First-principles data

At the SevenNet-0 (machine-learned potential) level, trigonal CdMgSe2 (P3m1) shows a cell volume per atom of 28.5 Å^3/atom. According to r2SCAN meta-GGA, monoclinic ZnN6 (C2) (at 6 gigapascals) has a cell volume per atom of 11.3 Å^3/atom. At the HISS level, hexagonal VPd3 (P6_3/mmc) (remark: doubtful) shows a cell volume per atom of 15.4 Å^3/atom. Measurements on VPd3 (I4/mmm) find a volume of 14.34 Å³/atom (diffraction). According to SevenNet-l3i5 (machine-learned potential), Ga4NP2As (Pmm2) has a cell volume per atom of 18.7 Å^3/atom. At the r2SCAN meta-GGA level, tetragonal Pb4HgSeTe4 (I4/mmm) shows a cell volume per atom of 33.3 Å^3/atom. At the DFT-LDA level, α-SnO shows a cell volume per atom of 16.7 Å^3/atom. In the lab, SnO (P4/nmm) shows a volume of 17.46 Å³/atom (diffraction). At the GGA-PBEsol level, rhombohedral AuCoS2 (R-3m) shows a cell volume per atom of 16.3 Å^3/atom. At the rev-vdW-DF2 level, rhombohedral Zr3TiSe8 (R-3m) (at 1 gigapascals) shows a cell volume per atom of 24.3 Å^3/atom. According to GGA-PBEsol, Ba2BiNbO6 (I4/m) has a cell volume per atom of 15.5 Å^3/atom. At the GGA-PBEsol level, Ti3Cu4 (I4/mmm) (+0.75% uniaxial strain along [110]) shows a cell volume per atom of 13.5 Å^3/atom. When unstrained Ti3Cu4 (I4/mmm) is measured, the volume is 13.86 Å³/atom (diffraction). At the r2SCAN meta-GGA level, TiW2CrN4 (P3m1) (P3m1 order with 14% unlike pairs) shows a cell volume per atom of 9.6 Å^3/atom. According to WC, rock-salt NaH has a cell volume per atom of 13.9 Å^3/atom. As measured, it has a volume of 14.53 Å³/atom (diffraction).